Task: estimate the r²SCANh result for Ag3Al2Te4I (P1).
Answer: net spin moment 0.00 μ_B/atom

Q: What does PBE give for BaRu4As12 (Im-3)?
A: The D_calc is 7.41 g cm⁻³, the atomization energy per atom is 4.22 eV atom⁻¹ and the D(E_F) is 0.27 per eV per atom.

Q: What does PBE give for Li4(HF2)F3 (P-6m2)?
A: The calculated direct band gap is 7.95 eV.

Task: estimate the HSE06 result for BaZrO3 (Imma).
Answer: calculated band-gap energy 4.70 eV
When BaZrO3 (Pm-3m) is measured, the band gap is 4.93 eV (powder, diffuse reflectance).

Q: What does r2SCAN give for cubic Mn3Al (Pm-3m)?
A: The mean atomic volume is 14.1 Å³ per atom.

Q: What does rev-vdW-DF2 give for tetragonal CuGaBr4 (P-42c)?
A: The D_calc is 4.38 g cm⁻³ and the signed distance to the hull of all other phases (positive above) is -26 meV per atom.

Task: estimate the HSE06 result for tetragonal AlBAs2 (I-42d).
Answer: net spin moment 0.00 μ_B/atom

Task: estimate the r2SCAN result for hexagonal BaRhPdZn3 (P-6m2).
Answer: mean atomic volume 19.2 Å³ per atom